DFT results

- body-centered cubic Na: r2SCAN DOS within ~0.2 eV of E_F 0.442 states/eV per atom, avg. Fermi velocity v_F 11.21 10⁵ m/s, direction-averaged Drude plasma frequency 6.122 eV, product of resistivity and electron mean free path, averaged over directions 14.26 10⁻¹⁶ Ω m²; vs experiment: plasma energy = 5.7 eV (Drude fit to optical data)
- rock-salt GaTe (Fm-3m), -2% uniaxial strain along [111]: revTPSS DOS within ~0.2 eV of E_F 0.395 states/eV per atom, avg. Fermi velocity v_F 11.46 10⁵ m/s, E(ε) − E(0) 0.975 meV/atom, stress along the uniaxial loading direction (positive for tension) -0.766 GPa
- Pt5Ta (Cmmm), at p = 4 GPa: rVV10 DOS within ~0.2 eV of E_F 0.743 states/eV per atom
- TiS (P63/mmc), -0.8% biaxial strain in the (10-10) plane: LDA (remark: doubtful: the average over energy may be far from the value at the Fermi level itself, and can even change the other way) DOS within ~0.2 eV of E_F 0.579 states/eV per atom
- In4AgNi (P4/mmm): OFR2 DOS within ~0.2 eV of E_F 0.364 states/eV per atom
- Ga3InP2Sb2 (P3m1), at the lattice parameters of InAl3P2Sb2: r2SCAN+D3(BJ)-ATM DOS within ~0.2 eV of E_F 0.030 states/eV per atom
- V2MoC2 (R-3m): AM05 DOS within ~0.2 eV of E_F 0.753 states/eV per atom
- TaW2Si2C5 (P3m1): PBEsol+SOC DOS within ~0.2 eV of E_F 0.323 states/eV per atom
- Hf3RuCN3 (Pm-3m): SG4 DOS within ~0.2 eV of E_F 0.404 states/eV per atom
- AlY2Si2 (Immm): LDA (VWN) DOS within ~0.2 eV of E_F 0.497 states/eV per atom
- Al3PtRh2 (P4/mmm): PBEsol DOS within ~0.2 eV of E_F 0.430 states/eV per atom, direction-averaged Drude plasma frequency 5.532 eV, free-carrier plasma energy in the ab plane 6.140 eV, unscreened plasma frequency along c 4.050 eV, product of resistivity and electron mean free path, averaged over directions 10.95 10⁻¹⁶ Ω m², in-plane ρ_0 × λ (⊥ c) 8.420 10⁻¹⁶ Ω m²
- AlZnCuTi (Pmmm): PBEsol DOS within ~0.2 eV of E_F 0.684 states/eV per atom, avg. Fermi velocity v_F 3.631 10⁵ m/s
- GaZr4Hf (P4/mmm): HSE06 DOS within ~0.2 eV of E_F 0.870 states/eV per atom
- RuTiSi (I4mm): HSE06 DOS within ~0.2 eV of E_F 0.399 states/eV per atom, avg. Fermi velocity v_F 3.666 10⁵ m/s
- Pt2RhSc (P4/mmm): PBEsol DOS within ~0.2 eV of E_F 0.808 states/eV per atom, avg. Fermi velocity v_F 4.346 10⁵ m/s, Voigt–Reuss–Hill shear modulus 116.3 GPa, polycrystalline Young's modulus (Hill) 297.3 GPa, elastic stiffness coefficient c11 335.0 GPa, elastic stiffness coefficient c12 170.1 GPa
- Au2SrTe2 (I4/mmm): LDA DOS within ~0.2 eV of E_F 0.163 states/eV per atom
- PtSrF (R-3m), at the lattice parameters of BaPtF: OFR2 DOS within ~0.2 eV of E_F 0.436 states/eV per atom
- Mg3Ga (Pm-3m): r2SCAN DOS within ~0.2 eV of E_F 0.349 states/eV per atom, avg. Fermi velocity v_F 10.50 10⁵ m/s
- MgGaAl (I4mm): HSE06 (remark: doubtful: the k-mesh, or the interpolation on it, may be too coarse) DOS within ~0.2 eV of E_F 0.384 states/eV per atom, avg. Fermi velocity v_F 10.73 10⁵ m/s
- IrCa2Si (Amm2): LDA (VWN) DOS within ~0.2 eV of E_F 0.503 states/eV per atom, avg. Fermi velocity v_F 3.962 10⁵ m/s
- AlNb5C2 (P-6m2): OFR2 DOS within ~0.2 eV of E_F 0.605 states/eV per atom
- PdHf2Si2 (Immm): LDA DOS within ~0.2 eV of E_F 0.534 states/eV per atom
- RuTi2Si2 (Immm): r2SCAN DOS within ~0.2 eV of E_F 0.618 states/eV per atom
- Al2PtNi (P4/mmm), -1.6% [001] uniaxial strain: rVV10 DOS within ~0.2 eV of E_F 0.419 states/eV per atom, avg. Fermi velocity v_F 6.726 10⁵ m/s, E(ε) − E(0) 0.757 meV/atom, stress along the uniaxial loading direction (positive for tension) -0.798 GPa
- In3MgBa (I-4m2), under biaxial strain of +1% in the (001) plane, other dimensions fixed: r2SCAN+D3(BJ)-ATM+SOC DOS within ~0.2 eV of E_F 0.317 states/eV per atom, E(ε) − E(0) 1.773 meV/atom, mean in-plane stress σ_∥ (positive = tensile) 0.919 GPa
- Ni2CoCr (P4/mmm): r2SCAN DOS within ~0.2 eV of E_F 0.970 states/eV per atom, avg. Fermi velocity v_F 2.893 10⁵ m/s, spin polarisation of the electronic states near the Fermi level 47.97 %, largest atomic spin magnetic moment 2.224 μ_B
- TiMoGe4 (C2/m): r2SCAN DOS within ~0.2 eV of E_F 0.336 states/eV per atom, direction-averaged Drude plasma frequency 4.713 eV, product of resistivity and electron mean free path, averaged over directions 14.91 10⁻¹⁶ Ω m²
- Zn4YSr (Immm): r2SCAN DOS within ~0.2 eV of E_F 0.665 states/eV per atom
- Zn3Al (Pm-3m), at the lattice parameters of AlPd3: rMS-RPBEl DOS within ~0.2 eV of E_F 0.287 states/eV per atom, avg. Fermi velocity v_F 13.66 10⁵ m/s
- Zn2In (R-3m): PBEsol DOS within ~0.2 eV of E_F 0.362 states/eV per atom, avg. Fermi velocity v_F 11.60 10⁵ m/s, direction-averaged Drude plasma frequency 8.336 eV, free-carrier plasma energy in the ab plane 8.704 eV, unscreened plasma frequency along c 7.546 eV, product of resistivity and electron mean free path, averaged over directions 9.068 10⁻¹⁶ Ω m²
- Pd5LiAs (P4/mmm): SCAN (remark: doubtful) DOS within ~0.2 eV of E_F 0.412 states/eV per atom
- TaNi3 (Pmmn): WC DOS within ~0.2 eV of E_F 0.619 states/eV per atom